First-principles data

crystal; symmetry; case; experiment; theory; remark; result
KCdF3; Pm-3m; on the lattice of KZnF3; -; GW (G₀W₀@PBE); -; computed minimum direct band gap 9.890 eV
TiNiSi4; R-3m; -; -; DFT-LDA; doubtful: it includes the strain energy of another functional's geometry; ΔHf -0.43 eV atom⁻¹
GaIn5N6; P3m1; under uniaxial strain of +2.4% in the [0001] direction; -; HSE; -; computed band-gap energy 0.74 eV
Mg4As2S; P-6m2; -; -; GGA-PBEsol; without LO-TO splitting; top zone-centre optical mode 437 cm-1
Sn3Si5C4Ge4; P3m1; P = 2.5 GPa; -; r²SCAN; -; "lattice parameter a 3.624 Å; cell length c 24.36 Å; crystallographic density Dx 5.004 g/cm³; avg. NN distance rNN 2.152 Å; minimum distance from C to its nearest neighbors 1.880 Å; maximum first-shell C–neighbour separation r_max 2.214 Å"
TiPtSi; F-43m; -; -; GGA-PBE; -; V/N 17.1 Å³/atom
NaCl-type cadmium selenide; -; NaCl-type starting structure; -; PBE+D3(BJ); doubtful; density of states N(E) averaged over approximately EF ± 0.4 eV 0.164 states/eV per atom
Pb3ZnTe4; Cmmm; -; -; PET-MAD-S 1.6 (machine-learned potential); -; bulk modulus K 41 GPa
MgZn5Se3Te3; P3m1; applied [11-20]–[0001] shear of +3.38%; -; GGA-PBEsol; without LO-TO splitting; top zone-centre optical mode 283 cm-1
ScCu2InO4; P-3m1; uniaxial [1-100] strain of +2%, laterally clamped; -; GLLB-SC; -; me* 0.51 mₑ
ordered Ge0.5Sn0.5Cl2; C2/m; -; -; rev-vdW-DF2; -; Ge-site bond length averaged over the 6 nearest neighbours 2.708 Å
MgMnS2; C2/m; -; -; PET-OMat-S (machine-learned potential); -; "G_Hill 36.19 GPa; polycrystalline Young's modulus (Hill) 93.24 GPa; Voigt-Reuss-Hill Poisson ratio ν_VRH 0.288; longitudinal sound speed in the polycrystalline material 6.035 km/s; S-wave velocity of the polycrystalline material 3.292 km/s; elastic Debye temperature θD 418.5 K"
Y2MnFeO6; Fm-3m; -; -; r²SCAN; -; "density of states N(E) averaged over approximately EF ± 0.2 eV 0.232 states/eV per atom; spin polarisation in the vicinity of the Fermi level -98.46 %; highest spin moment of any atom 3.619 μB"
Pb3ZnSe4; R-3m; -; -; MACE-MPA-0 (machine-learned potential); without LO-TO splitting; top zone-centre optical mode 166 cm-1
2H-ScCuO2; P63/mmc; -0.8% biaxial strain in the (0001) plane; unstrained ScCuO2 (3-layer polytype, R-3m): optical gap 3.88 eV (powder, UV-vis absorption spectra); GGA-PBE; -; computed minimum direct band gap 2.364 eV
ordered Hf0.5Zr0.5S2; P2/m; under biaxial strain of -2% in the (100) plane; -; PBE0@PBE; -; computed band-gap energy 2.11 eV
Pb2SeTe; R-3m; -0.5% biaxial strain in the (0001) plane; -; GFN1-xTB (tight binding); -; V/N 27.8 Å³/atom
BaSnTi2O6; Amm2; -; -; GGA-PBE; -; ΔHf -2.65 eV atom⁻¹
MoS3; Imma; -; -; vdW-DF-C09; -; density of states N(E) averaged over approximately EF ± 0.4 eV 0.621 states/eV per atom
LaScSn; I4/mmm; -; -; GGA-PBEsol; -; "elastic stiffness c33 118.8 GPa; elastic stiffness c44 10.57 GPa"
FeB-type HfSi; Pnma; -; -; r²SCAN; -; density of states N(E) averaged over approximately EF ± 0.2 eV 0.208 states/eV per atom
tantalum nitride; Fm-3m; cell parameters taken from ZrN; unstrained TaN (phase not stated): bulk modulus 288 GPa; GGA-PBE; -; bulk modulus K 184 GPa
BaMgBiCl; P4/nmm; -; -; RPBE; -; ΔHf -1.20 eV atom⁻¹
CdMnS2; Cm; under uniaxial strain of -1.2% in the [100] direction; -; GGA-PBE; -; magnetic moment 0.00 Bohr magnetons per atom